formula, space group, case, observed, theory, remark, result
wurtzite CdSe, -, "[0001], [11-20] shear strain component = +4.5%", "unstrained CdSe (P63mc): hole mass = 0.6 m_e (density-of-states); unstrained CdSe (hexagonal, P63mc): band gap = 1.8 eV", HSE06, -, computed E_g (direct) 1.460 eV; reciprocal of the direction-averaged inverse hole effective mass 0.311 m0; ΔE vs. the undeformed cell 2.568 meV atom⁻¹; shear stress τ 0.629 GPa
Ag2Cl4Zn, "Aem2, No. 39", -, -, r2SCAN50, -, computed E_g (direct) 6.151 eV
HfIn2O7Si, "Cm, No. 8", "uniaxial ε_[001] = +1.6%, ε_⊥ = 0", -, evGW@r2SCAN, -, computed E_g (direct) 5.442 eV
Ge2SeSn2Te3, "Cm, No. 8", -, -, HSE06@PBE, -, computed E_g (direct) 0.745 eV
AgCu7O4, "C2/m, No. 12", -, -, GGA-PBEsol, -, computed E_g (direct) 0.608 eV
CdMgO6Zn4, "P3, No. 143", (0001) plane strained biaxially by -3%, -, HSE06, -, computed E_g (direct) 2.523 eV; ΔE vs. the undeformed cell 15.54 meV atom⁻¹; direction-averaged in-plane stress σ_ip (positive for tension) -6.592 GPa
Ag2BiCl6Na, "R3, No. 146", at a pressure of 6 GPa, -, DD-RSH-CAM, -, computed E_g (direct) 5.439 eV
AlH5Na2, "P4/mmm, No. 123", (110) plane strained biaxially by +1.2%, -, EV93, -, computed E_g (direct) 2.975 eV
CdMgSe2, "Amm2, No. 38", fixed MgCdTe2 cell, -, DSH, -, computed E_g (direct) 2.510 eV
chalcopyrite CuGaTe2, -, "uniaxial ε_[110] = +1%, ε_⊥ = 0", "CuGaTe2 (I-42d): hole mass = 0.65 m_e (powder, doped, 300 K, density-of-states mass from measured Seebeck and Hall data); unstrained CuGaTe2 (chalcopyrite, I-42d): band gap = 1.23 eV", HSE06, -, computed E_g (direct) 1.276 eV; reciprocal of the direction-averaged inverse hole effective mass 0.216 m0; ΔE vs. the undeformed cell 0.778 meV atom⁻¹; uniaxial stress (tension positive) 0.898 GPa
Ag2Al2S3Se, "C2, No. 5", -, -, HSE06, -, computed E_g (direct) 2.936 eV
Ag6AsPS6, R3, at 1.5 GPa, -, HSE06@PBE, -, computed E_g (direct) 2.489 eV
Hg2Mg3S4Se, "R3m, No. 160", "[11-20], [0001] shear strain component = +3%", -, HSE06, -, computed E_g (direct) 1.506 eV
Ga2MgSSe3, "P1, No. 1", +2% [001] uniaxial strain, -, HSE06, -, computed E_g (direct) 3.026 eV; ΔE vs. the undeformed cell 1.790 meV atom⁻¹; uniaxial stress (tension positive) 1.185 GPa
CCsN, "Cc, No. 9", at a pressure of 0.5 GPa, -, DD-r2SCANH, -, computed E_g (direct) 9.228 eV
C2N4Si, "Pn-3m, No. 224", (111) plane strained biaxially by +2.4%, -, DD-PBE0, -, computed E_g (direct) 7.308 eV; 50th-percentile optical transition energy 10.08 eV
Ba2LaO6Ta, "R-3, No. 148", +1.5% [1-100] uniaxial strain, -, AM05, -, computed E_g (direct) 3.670 eV
Al5Bi3P2, "Imm2, No. 44", fixed Al5P2Sb3 cell, -, r²SCAN, doubtful: the gap is so narrow that the bands may be crossed or inverted, computed E_g (direct) 0.074 eV
Cu3VSe4, P-43m, started as P-43m, -, HSE06, -, computed E_g (direct) 2.064 eV
AuNaO2, "Cmcm, No. 63", -, -, HSE06@PBE, -, computed E_g (direct) 3.308 eV
Mg5PbSSe5, "R3, No. 146", -, -, GGA-PBEsol, -, computed E_g (direct) 2.034 eV
face-centered cubic Ar, -, (111) plane strained biaxially by +1.6%, "unstrained Ar (fcc, Fm-3m): band gap = 14.2 eV", LDA, -, computed E_g (direct) 8.310 eV
h-BN, -, (0001) plane strained biaxially by -3%, "BN (hexagonal layered, P63/mmc): smallest direct gap = 6.36 eV (film, 300 K, photocurrent excitation spectroscopy)", GW (G0W0 from PBEsol), -, computed E_g (direct) 5.446 eV
C26H10N4, "P-1, No. 2", at a pressure of 8 GPa, -, HSE06+D3(BJ), -, computed E_g (direct) 0.764 eV